Cu6La2P3 (P31m, trigonal), neutral native La interstitial (La_i), 33-atom supercell, elemental reference states by DFT (LDA) (remark: doubtful: it includes the strain energy of another functional's geometry) -> E_f 2.81 eV
Fe3Pt (I4/mmm), (100) surface, 5.5 Å film by DFT-r2SCAN (remark: doubtful) -> magnetic moment 2.42 μB/atom
CsRb3Cd2Sn2 (Pm), neutral Cs-on-Rb antisite (site 1 of 3), 32-atom cell, from the pure elements by vdW-DF-C09 (remark: doubtful: it includes the strain energy of another functional's geometry) -> E_f -0.17 eV
IrLaMgGe2 (I-4m2, tetragonal), (1 0 0) slab, d_slab = 10.4 Å by DFT-r2SCAN -> density of states within about 0.2 eV of the Fermi energy 0.508 states/eV per atom
Pd4CaP2 (P42/mnm, tetragonal), (0 0 1) slab, d_slab = 9.2 Å by DFT-HSE06 -> electron work function 4.21 eV
AuKSe (Cmcm, orthorhombic), Zn substituting for Au (Zn_Au), 1/8 substitution by AM05 (remark: doubtful: it includes the strain energy of another functional's geometry) -> substitution energy E_sub 1.13 eV
TcTl2F6 (P-3m1, trigonal), Pb substituting for Tl (Pb_Tl), 1/6 substitution by DFT-r2SCAN (remark: doubtful: the average over energy may be far from the value at the Fermi level itself, and can even change the other way) -> density of states within about 0.4 eV of the Fermi energy 0.921 states/eV per atom
Ga3FeNb2 (P63/mmc, hexagonal), (10-10) slab, d_slab = 4.4 Å by HISS -> magnetic moment 0.25 μB/atom
CuF3, neutral F vacancy in a sheet, 32-atom cell by HISS (remark: doubtful) -> computed largest energy gap near the Fermi level 1.711 eV
Mg2PN3 (Cmc21, orthorhombic), Ir substituting for Mg (Ir_Mg), 1/12 substitution by DFT-HSE06 -> computed largest energy gap near the Fermi level 2.299 eV, computed HOMO-LUMO gap 2.299 eV, total spin moment per cell 1 μ_B, maximum atom-resolved spin moment 0.539 μ_B; vs expt.: undoped Mg2PN3 (Cmc21): band gap = 5.3 eV (powder, N K-edge X-ray emission and absorption spectroscopy)
AgCo2Nb4 (Cmmm, orthorhombic) by DFT-r2SCAN -> volumetric mass density 9.173 g/cm3, ⟨dNN⟩ 2.578 Å, lattice parameter a 5.036 Å, b-axis length 8.643 Å, c-axis length 4.969 Å, mean nearest-neighbour (NN) distance of cobalt for a coordination number of 12 2.726 Å
ZnPdYb (Pnma, orthorhombic), (0 0 1) slab, d_slab = 7.8 Å by DFT-r2SCAN -> ⟨dNN⟩ 2.657 Å, slab thickness between the outermost nuclei 6.722 Å, minimum interatomic distance 2.542 Å
HfAgCu (P4/mmm) by optPBE-vdW -> computed band gap 0.00 eV
PtTe (R-3m, rhombohedral) by rev-vdW-DF2 -> density of states within about 0.4 eV of the Fermi energy 0.459 states/eV per atom
Ni2RhFe (I4/mmm, tetragonal), (1 0 0) slab, d_slab = 5.3 Å by DFT-r2SCAN -> magnetic moment 1.48 μB/atom
InSbS3 (C2/m, monoclinic), 2D sheet, 1L by r2SCAN+D3(BJ) -> conduction-band effective mass 0.55 m0
Sn3CoIr2Sc3 (P-62m, hexagonal), Nb substituting for Sc (Nb_Sc), 1/9 substitution by DFT-HSE06 (remark: doubtful) -> substitution energy E_sub 1.14 eV
MgIn2Bi (P4/mmm), Cd substituting for In, 1 in 16 by DFT-PBEsol (remark: doubtful) -> density of states within about 0.4 eV of the Fermi energy 0.428 states/eV per atom
1T-PdSe2, (11-20) slab, d_slab = 3.8 Å by DFT-r2SCAN -> ⟨dNN⟩ 2.380 Å, slab thickness between the outermost nuclei 1.481 Å, minimum interatomic distance 2.353 Å
K2RbCs3Sb2 (P3m1, trigonal) by DFT-r2SCAN -> frequency of the lowest Γ-point optical mode (negative values denote imaginary frequencies) 29.64 cm-1
Hf4AuZn3 (Pmm2) by DFT-r2SCAN -> lattice parameter a 3.300 Å, b-axis length 4.155 Å, c-axis length 10.79 Å
SnGe10Si (Cm), neutral Ge vacancy (site 4 of 10), 36-atom cell by DFT-PBEsol -> computed HOMO-LUMO gap 0.000 eV
Ti3Te, (111) film, about 7 Å thick by WC -> electron work function 3.92 eV
half-Heusler IrHfSb, Nb substituting for Hf (Nb_Hf), 1/16 substitution by DFT (LDA) (remark: doubtful: it includes the strain energy of another functional's geometry) -> substitution energy E_sub 2.17 eV
CoNi2Al4 (R-3m) by DFT-PBEsol -> c33 288.7 GPa, c44 101.0 GPa, isotropic Poisson ratio (VRH) 0.227, longitudinal sound speed in the polycrystalline material 7.404 km s⁻¹, polycrystalline shear wave velocity 4.402 km s⁻¹, Debye temperature from elastic wave velocities 620.5 K
PdTi2N (P63/mmc, hexagonal), neutral native Pd interstitial (Pd_i), 32-atom supercell by r2SCAN+SOC -> density of states within about 0.4 eV of the Fermi energy 0.687 states/eV per atom
BaMnAl3 (Pm-3m), neutral Ba-on-Al antisite, 40-atom cell, from the pure elements by DFT-r2SCAN -> E_f 2.37 eV
Tl2SeI4 (I4/mmm, tetragonal), neutral interstitial O atom (O_i), 28-atom supercell, elemental reference states by SevenNet-0 (machine-learned potential) -> E_f -1.09 eV
InAu4Sc2Mg (R-3m, rhombohedral), (11-20) slab, d_slab = 11.7 Å by DFT-r2SCAN -> computed band gap 0.00 eV
HfV2MoO6 (R3), Ta substituting for V (site 1 of 2), 1 in 8 by DFT-PBEsol (remark: doubtful: it relaxed to a cell whose proportions differ from the given one's by over 8%) -> total spin moment per cell 7.849 μ_B, maximum atom-resolved spin moment 1.829 μ_B
ordered Ge0.8Sn0.1Si0.1 (Cm, monoclinic) by GFN1-xTB (tight binding) -> bulk modulus K 70 GPa
Al3BP3As (Pmm2), (010) surface, 9.3 Å film by PET-OMAD-S (machine-learned potential) -> γ_surf 0.92 J/m²